{"compound": "tetragonal HfScInAl", "space_group": "I4/mmm", "method": "DFT (r2SCAN)", "volume [Å³/atom]": 20.3}
{"compound": "Nb2WPt", "space_group": "Immm", "method": "PET-OMat-S (machine-learned potential)", "volume [Å³/atom]": 17.1}
{"compound": "cubic WCo2", "space_group": "Fd-3m", "method": "SevenNet-0 (machine-learned potential)", "volume [Å³/atom]": 12.2}
{"compound": "Ti3Zn2Ga", "space_group": "P4/mmm", "method": "vdW-DF3-opt2", "volume [Å³/atom]": 15.1}
{"compound": "tetragonal InNbO4", "space_group": "I-4m2", "method": "MACE-MPA-0+D3(BJ) (machine-learned potential)", "volume [Å³/atom]": 14.4, "experiment": "InNbO4 (P2/c): volume 11.96 Å³/atom (diffraction)"}
{"compound": "tetragonal YAg2GaS4", "space_group": "I-4", "method": "MACE-MPA-0 (machine-learned potential)", "volume [Å³/atom]": 24.8}
{"compound": "zinc-blende MgTe", "method": "r2SCAN+D4", "volume [Å³/atom]": 33.3, "experiment": "MgTe (P63mc): volume 33.00 Å³/atom (diffraction)"}
{"compound": "BaPtGa3", "space_group": "I4mm", "method": "TM", "volume [Å³/atom]": 21.2}
{"compound": "D019 YAl3", "method": "MS0", "volume [Å³/atom]": 19.6}
{"compound": "tetragonal Pd5Ni", "space_group": "P4/mmm", "method": "OFR2", "volume [Å³/atom]": 14.0}
{"compound": "monoclinic ordered In0.5Al0.5Cl3", "space_group": "C2", "method": "BEEF-vdW", "volume [Å³/atom]": 26.5}
{"compound": "cubic RaTiO3", "space_group": "Pm-3m", "method": "DFT (r2SCAN)", "volume [Å³/atom]": 13.3}
{"compound": "cubic Ni7Cu", "space_group": "Fm-3m", "method": "PET-OMat-S (machine-learned potential)", "volume [Å³/atom]": 10.9}
{"compound": "tetragonal AlBN2", "space_group": "P-4m2", "system": "under biaxial strain of +0.75% in the (110) plane", "method": "BLYP", "volume [Å³/atom]": 8.5}
{"compound": "orthorhombic Ag2PS3", "space_group": "Imm2", "method": "hybrid DFT (HSE06)", "volume [Å³/atom]": 21.7, "experiment": "Ag2PS3 (P212121): volume 20.21 Å³/atom (diffraction)"}
{"compound": "monoclinic BaAsH", "space_group": "P21/m", "method": "rSCAN", "volume [Å³/atom]": 26.4}
{"compound": "cubic Gd3GaC", "space_group": "Pm-3m", "method": "HSE03", "volume [Å³/atom]": 24.0}
{"compound": "tetragonal KAg2SbSe4", "space_group": "I-42m", "system": "under biaxial strain of -0.5% in the (100) plane", "method": "DFT (r2SCAN)", "volume [Å³/atom]": 28.8}
{"compound": "Ti3RuRh2", "space_group": "P4/mmm", "method": "DFT (LDA)", "volume [Å³/atom]": 14.0}
{"compound": "trigonal Cs3F2Cl", "space_group": "P-3m1", "method": "DFT-PBEsol", "volume [Å³/atom]": 30.5}
{"compound": "RbAlBr5Cl", "space_group": "P1", "method": "DFT (r2SCAN)", "volume [Å³/atom]": 38.2}
{"compound": "trigonal Mg2Ti4CN", "space_group": "P-3m1", "method": "MACE-MPA-0 (machine-learned potential)", "volume [Å³/atom]": 14.8}
{"compound": "CaO", "space_group": "Pm-3m", "method": "PET-OMAD-S (machine-learned potential)", "volume [Å³/atom]": 12.0, "experiment": "CaO (Fm-3m): volume 13.91 Å³/atom (diffraction)"}
{"compound": "orthorhombic Rb2V2Br5Cl", "space_group": "Amm2", "method": "r2SCAN+rVV10", "remark": "not the ground state", "volume [Å³/atom]": 29.1}